## Re1 S3 Se1 Ta1 (#156)
r2SCAN+rVV10 results
near-Fermi-level density of states (DOS, window half-width ≈ 0.2 eV): 0.534 states/eV per atom
spin polarization around the Fermi energy: 34.95 %
maximum local spin moment: 0.596 Bohr magnetons

## TiVO3 (R3c), -1.6% biaxial strain in the (11-20) plane
PET-OMat-S+D3(BJ) (machine-learned potential) results
strain energy per atom: 4.352 meV atom⁻¹
⟨σ∥⟩ (tension positive): -4.189 GPa

## Cr2 N8 Ta5 W1 (#12), FM
GGA-PBEsol results
net spin moment: 0.07 Bohr magnetons per atom

## hcp metallic silver
SCC-DFTB (tight binding) results
atomic volume: 19.3 Å3/atom
experiment: volume 17.81 Å³/atom (diffraction)

## B2 YZn (#221)
PET-OMAD-S (machine-learned potential) results
atomic volume: 21.8 Å3/atom
experiment: volume 22.56 Å³/atom (diffraction)

## Mn3 O14 Sb3 Tm2 (#12)
PBE+U results
a: 12.27 Å
b lattice parameter: 7.315 Å
unit-cell edge length c: 7.243 Å
conventional unit cell angle β: 123.8 °

## CdHgSSe (P3m1)
r²SCAN results
atomic volume: 27.5 Å3/atom

## titanium(IV) oxide (#227), (110) in-plane biaxial strain of -0.75%
Buckingham (force field) results
atomic volume: 25.4 Å3/atom
experiment: unstrained TiO2 (P42/mnm): volume 10.41 Å³/atom (diffraction)